{"compound": "KInS2", "space_group": "#5", "method": "DFT-r2SCAN", "cell volume per atom [Å3/atom]": 35, "lab value": "KInS2 (C2/c): volume = 27.91 Å³/atom (diffraction)"}
{"compound": "NaLiTa2O6", "space_group": "#146", "system": "(1,1) superlattice", "method": "DFT-HSE06", "harmonic mean of the directional hole effective masses [m0]": 2.435}
{"compound": "Sr2MgZnP2F2", "space_group": "P-4m2", "system": "1 + 1 superlattice", "method": "DFT-r2SCAN", "effective mass of electrons [m0]": 0.39}
{"compound": "Zr4Mn", "space_group": "I4/m", "method": "MACE-MPA-0 (machine-learned potential)", "formation energy [eV atom⁻¹]": 0.0}